CsCl-type CeMg: calculated and measured properties

### Formation energy
| source | value | notes |
|---|---|---|
| DFT (PBE) | 0.068 eV/atom | calculated |
| expt. | -26.17 kJ/mol, or -0.1356 eV/atom | formation enthalpy, powder, Knudsen effusion Mg vapour pressure |
| expt. | -3.85 kcal/mol, or -0.0835 eV/atom | formation enthalpy, CsCl type, 298 K |
| expt. | -16.108 kJ/mol, or -0.083474 eV/atom | formation enthalpy, 298 K |
| expt. | -16.1 kJ/mol, or -0.0834 eV/atom | formation enthalpy, cubic, 298 K |

### Lattice constant a
| source | value | notes |
|---|---|---|
| DFT (PBE) | 3.847 Å | calculated |
| expt. | 3.898 Å | CsCl type, X-ray diffraction |
| expt. | 3.9 Å | CsCl type |
| expt. | 3.91 Å | CsCl type, 298 K |
| expt. | 3.901 Å | CsCl type |

### Volume
| source | value | notes |
|---|---|---|
| PET-OMat-S (machine-learned potential) | 27.98 Å³/atom | calculated |
| DFT (PBE) | 28.47 Å³/atom | calculated |
| DFT-LDA | 26.08 Å³/atom | calculated |
| expt. | 29.61 Å³/atom | diffraction |

### Band gap
| source | value | notes |
|---|---|---|
| SCAN | 0.00 eV | calculated |
| DFT (PBE) | 0.00 eV | calculated |
| DFT-LDA | 0.00 eV | calculated |
| expt. | 0 eV | CsCl type, a metal, no gap |